First-principles data

ordered Ta0.5Nb0.5N [Pmm2] by PBE => formation energy -1.15 eV per atom
YGaP2 [P-4m2] by PBE (remark: doubtful: the gap is so narrow that the bands may be inverted) => hole mass (harmonic mean over directions) 0.713 m_e
Pb3GeO4 [Cm] by HSE06@PBE => theoretical smallest direct gap 2.404 eV
NbP [Pnma], +2.4% biaxial strain in the (100) plane by PBEsol => volume 16.3 Å³ per atom
Ca2TiRuO6 [I4/m] by PBEsol => lowest optical phonon at the zone centre (negative if imaginary) -100.4 cm⁻¹
α-cristobalite SiO2 [P41212] by PBE => lattice constant a 5.091 Å, lattice constant c 7.110 Å, density 2.165 g/cm³, mean distance to the nearest neighbour 1.625 Å, shortest distance from Si to its first shell of neighbours 1.625 Å, longest distance from Si to its first shell of neighbours 1.625 Å [experiment: a = 4.97, c = 6.93 Å (low cristobalite), density 2.26 g/cm³ (cristobalite, X-ray density, phase in fly ash sintered at 1200 C, X-ray diffraction)]
L10 FePd [P4/mmm], at 2.5 GPa by MEAM (force field) => volume 13.4 Å³ per atom
O3-NaScO2 [R-3m], +3% biaxial strain in the (0001) plane, other dimensions held by PBEsol => theoretical smallest direct gap 4.530 eV
ordered In0.75Ga0.25P [Pmm2], ε_biax = +3% in the (001) plane by PBEsol => longest distance from In to its first shell of neighbours 2.585 Å, strain normal to the (001) plane -3.271 %
15R-ZnS [R3m] by PBE+D3(BJ) => volume 19.8 Å³ per atom [experiment: volume 19.85 Å³/atom (15-layer polytype, diffraction)]
EuSrO2 [P2/m], +3.6% axial strain in the [001] direction by LDA => density of states within about 0.4 eV of the Fermi level 0.608 states/eV per atom, spin polarisation near the Fermi level 78.54 %, largest spin moment on one atom 6.705 μB
MnNiPt2O6 [Pbam] by PBE+U => formation energy -1.15 eV per atom
Fe6Co5Pt [Pmmm] by SevenNet-l3i5 (machine-learned potential) (remark: doubtful: it relaxed to a cell whose proportions differ from the given one's by over 8%) => lowest optical phonon at the zone centre (negative if imaginary) 55.12 cm⁻¹
FePt2Ni [P-6m2] by PBEsol => formation energy -0.08 eV per atom
PdPtAsI [P3m1] by PBE => formation energy -0.08 eV per atom
MoAl5 [P6322] by r2SCAN => volume 15.1 Å³ per atom [experiment: volume 15.43 Å³/atom (diffraction)]
Ba4GeSeTe4 [R3m] by PW91 => mean electron effective mass 0.35 electron masses
NbO (niobium(II) oxide) [Pm-3m], ε_biax = -2% in the (001) plane by PBEsol => volume 11.9 Å³ per atom [experiment: unstrained NbO (Pm-3m): volume 12.44 Å³/atom (diffraction)]
L12 TiPd3 by LDA (remark: doubtful) => density of states within about 0.2 eV of the Fermi level 0.314 states/eV per atom
HfRhGe [P-62m], ε_biax = -2% in the (0001) plane by r2SCAN => volume 15.9 Å³ per atom
half-Heusler titanium nickel stannide, ε_biax = +2.25% in the (001) plane by SCAN (remark: without LO-TO splitting) => highest zone-center phonon frequency 268 cm⁻¹ [experiment: unstrained TiNiSn (F-43m): highest zone-centre phonon 255 cm⁻¹ (Raman spectroscopy)]
Hf2ZrS6 [R-3], +1.5% biaxial strain in the (0001) plane by PBE+D3(BJ) => strain normal to the (0001) plane -0.606 %
In2NP [P-4m2] by MACE-MPA-0 (machine-learned potential) => shear modulus (Hill average) 26.40 GPa, Young's modulus (Hill average) 71.07 GPa, elastic constant C11 123.6 GPa, elastic constant C12 48.66 GPa, elastic constant C13 64.65 GPa, elastic constant C33 91.89 GPa
half-Heusler TiPdSn by PBEsol (remark: doubtful) => static dielectric constant 28.5
CuAu-ordered Ga0.5Al0.5N, -2% axial strain in the [001] direction by PBEsol (remark: without LO-TO splitting) => highest zone-center phonon frequency 686 cm⁻¹
CuZnSSe [P3m1] by PBE => lattice constant a 3.813 Å, lattice constant c 6.535 Å, density 4.843 g/cm³, mean distance to the nearest neighbour 2.334 Å, shortest distance from S to its first shell of neighbours 2.299 Å, longest distance from S to its first shell of neighbours 2.341 Å
ordered BaZr0.5Hf0.5O3 [Fm-3m] by PBE => formation energy -3.37 eV per atom
ordered Ge0.25Si0.75O2 [C2], ε_biax = -1% in the (001) plane by PBEsol => mean electron effective mass 0.59 electron masses
In3Ga3As5Sb [Cm], +2.25% axial strain in the [010] direction by LDA => theoretical band gap 0.00 eV
W6MoN7 [P-6m2], (11-20) biaxial strain, ε_∥ = +3%, ε_⊥ = 0 by optB86b-vdW => density of states within about 0.4 eV of the Fermi level 0.567 states/eV per atom
In2O3 (diindium trioxide) [R-3] by PBEsol => bulk modulus 131 GPa [experiment: In2O3 (cubic bixbyite, Ia-3): bulk modulus 192.7 GPa (single crystal)]
ZrSiC2 [P3m1] by PET-OMAD-S (machine-learned potential) => elastic constant C44 20.15 GPa, Poisson's ratio (Hill average) 0.353